Simulation summary

compound & space group & system & theory & remark & result & measured \\
\hline
MnS2 & Fd-3m & spins alternating (001) planes & DFT-HSE06 & - & highest spin magnetic moment among all atomic sites 3.208 μB & MnS2 (Pa-3): ordered moment 5 μB (for Mn, 4.2 K) \\
rhombohedral Sb & R-3m & at 8 GPa & DFT-PBE & doubtful & density of states within about 0.2 eV of the Fermi energy 0.194 states/eV per atom & - \\
CO4Ti & I41/amd & - & DFT-PBE & - & formation energy per atom -2.00 eV/atom & - \\
Al4CoCu3 & P3m1 & - & PET-OMat-S (machine-learned potential) & - & bulk modulus 109 GPa & - \\
EuHfNaO6W & F-43m & - & DFT-PBEsol & - & a 7.985 Å; density ρ 8.262 g cm⁻³; avg. NN distance r_NN 2.128 Å & - \\
MgCdTe2 & P4/mmm & -0.5% uniaxial strain along [001] & DFT (LDA) & - & volume per atom 25.7 Å^3/atom & - \\
Rb2S3 & Cmc21 & - & PET-OMat-S (machine-learned potential) & - & volume per atom 32.1 Å^3/atom & volume 30.28 Å³/atom (diffraction) \\
NbPtSe2Te2 & P2/m & - & r2SCAN+rVV10 & doubtful: it includes the strain energy of another functional's geometry & formation energy per atom -0.43 eV/atom & - \\
GaIn3Se2Te2 & P3m1 & - & rev-vdW-DF2 & - & volume per atom 31.8 Å^3/atom & - \\
HfO4Zr & P-4m2 & - & HSE06@PBE & - & theoretical E_g^dir 6.346 eV & - \\
Be2Ge & Fm-3m & - & DFT-r2SCAN & - & density of states within about 0.2 eV of the Fermi energy 0.066 states/eV per atom & - \\
N3TiZr2 & P2/m & - & DFT (LDA) & - & density of states within about 0.4 eV of the Fermi energy 0.399 states/eV per atom & - \\
cubic CaO3Zr & Pm-3m & - & DFT-PBEsol & doubtful & hole effective mass (harmonic mean over directions) 1.256 m0 & - \\
Mg2Cd2SSeTe2 & Pmm2 & +0.5% biaxial strain in the (001) plane & HSE06@PBE & - & theoretical E_g^dir 1.879 eV & - \\
Na2Al2SiSb & P4mm & on the lattice of Na2Al2SiGe & revPBE & doubtful & density of states within about 0.2 eV of the Fermi energy 0.299 states/eV per atom & - \\
CdSn2O3 & P21/m & on the lattice of PbSn2O3 & DFT-PBEsol & - & avg. NN distance r_NN 2.139 Å; average distance from the Cd site to its 4 nearest neighbors 2.241 Å & - \\
FLi & - & ε_biax = -0.5% in the (001) plane & GW (G0W0 from PBE) & - & theoretical energy band gap 13.35 eV & unstrained FLi (Fm-3m): band gap 14.0 eV \\
Au2Bi & Fd-3m & at 0.5 GPa & DFT (LDA) & - & density of states within about 0.2 eV of the Fermi energy 0.227 states/eV per atom & - \\
Pt & Fm-3m & -1.2% biaxial strain in the (111) plane & BLYP & - & volume per atom 16.4 Å^3/atom & unstrained Pt (Fm-3m): volume 15.08 Å³/atom (diffraction) \\
Ca2CdNiO6 & P4/mmm & - & DFT-PBEsol & - & volume per atom 12.3 Å^3/atom & - \\
Ti2N2FBr & - & sheet, +1% biaxial strain in its plane & DFT-HSE06 & - & theoretical E_g^dir 1.593 eV & - \\
NbRu2Ta & I4/mmm & - & PET-MAD-S 1.6 (machine-learned potential) & doubtful: it relaxed to a cell whose proportions differ from the given one's by over 8% & second-order elastic constant C44 70.57 GPa; polycrystalline Poisson's ratio ν (Hill average) 0.390; longitudinal wave velocity of the polycrystalline aggregate 4.641 km s⁻¹; aggregate shear-wave velocity V_S 1.972 km s⁻¹; Debye temperature Θ_D from the average sound velocity 264.5 K & - \\
Ge2O8SiSn & Cmmm & - & WC & - & theoretical E_g^dir 1.742 eV & - \\
MoN2W & P3m1 & - & DFT-PBEsol & - & second-order elastic constant C33 681.0 GPa; second-order elastic constant C44 50.47 GPa & - \\